## Na$_2$CsNbO$_4$ (sodium cesium niobium oxide) in I$\bar{4}$2m, No. 121, -1% isotropic strain within the (001) plane
BLYP+D3(BJ) results
ε$_s$: 6.2

## rutile GeO$_2$, -2% uniaxial deformation along [110]
r2SCAN+D3(BJ) results
ε$_s$: 12.2
observed: unstrained GeO2 (P42/mnm): static permittivity = 14.5 (single crystal, in the basal plane, infrared reflectance)

## KNaLiVS$_4$ in I$\bar{4}$, No. 82, at the lattice parameters of KNaLiVSe$_4$
r²SCAN results
ε$_s$: 12.7

## BaZnO$_2$ (barium zinc oxide) in P3$_1$21, No. 152
PBEsol results
ε$_s$: 14.6

## LiHg2BSe4 in I-4
r²SCAN results
remark: doubtful
ε$_s$: 17.0

## RaSr2Se3 in P-3m1
r2SCAN+D3(BJ)-ATM results
ε$_s$: 11.0

## Mg$_2$SnGeO$_6$ in R3, No. 146
PBEsol results
ε$_s$: 11.0

## Ba$_4$PI$_4$Br in C2/m, No. 12, +1.6% equibiaxial strain in (100), other strain components zero
r²SCAN results
ε$_s$: 9.0

## RbLi2Sb in Fm-3m
PBEsol results
ε$_s$: 20.7

## MgPbF$_6$ (magnesium lead fluoride) in Fm$\bar{3}$m, No. 225
PBEsol results
ε$_s$: 5.7

## rock-salt SrO in Fm-3m, +2.4% biaxial strain in the (110) plane
PBEsol results
ε$_s$: 23.0
observed: unstrained SrO (Fm-3m): static permittivity = 13.3 (273 K, dielectric measurement at 2 MHz)

## MgAl2O4 in Cmcm, +2.25% uniaxial strain along [100]
r²SCAN results
ε$_s$: 16.3
observed: unstrained MgAl2O4 (spinel, Fd-3m): static permittivity = 8.2 (ceramic, at 1 kHz)